B2 TiPd (Pm-3m): theory against experiment

Lattice constant a: calculated: PBEsol 3.132 Å; PBE 3.174 Å; r2SCAN 3.158 Å | measured: 3.18 Å (diffraction)
Volume: calculated: MACE-MPA-0 (machine-learned potential) 16.17 Å³/atom; PET-OMat-S (machine-learned potential) 15.99 Å³/atom; r2SCAN 15.75 Å³/atom; PBEsol 15.36 Å³/atom; LDA 14.91 Å³/atom; optB88-vdW 15.89 Å³/atom; PW91 15.98 Å³/atom; SevenNet-0 (machine-learned potential) 16.09 Å³/atom; AM05 15.32 Å³/atom; PET-MAD-S 1.6 (machine-learned potential) 15.74 Å³/atom; PBE 16.01 Å³/atom; HSE06 15.67 Å³/atom; r²SCAN-L 15.87 Å³/atom; EAM (force field) 16.77 Å³/atom | measured: 16.08 Å³/atom (diffraction)